DFT results

According to revTPSS, wurtzite InN [P63mc] has a bulk modulus B of 131 GPa. In the lab, it shows a bulk modulus of 139 GPa (wurtzite, from measured elastic constants).
At the r²SCANh level, wolframite InTaO4 shows a bulk modulus B of 197 GPa. In experiments on it, the bulk modulus is 179 GPa (wolframite).
According to PBE0, fluorite ThO2 has a bulk modulus B of 204 GPa. As measured, it has a bulk modulus of 193 GPa (single crystal, 298 K, from ultrasonic single-crystal constants).
At the r²SCAN level, L12 ScAl3 shows a bulk modulus B of 94 GPa. In the lab, it shows a bulk modulus of 91.5 GPa (L12 ordered cubic, 298 K).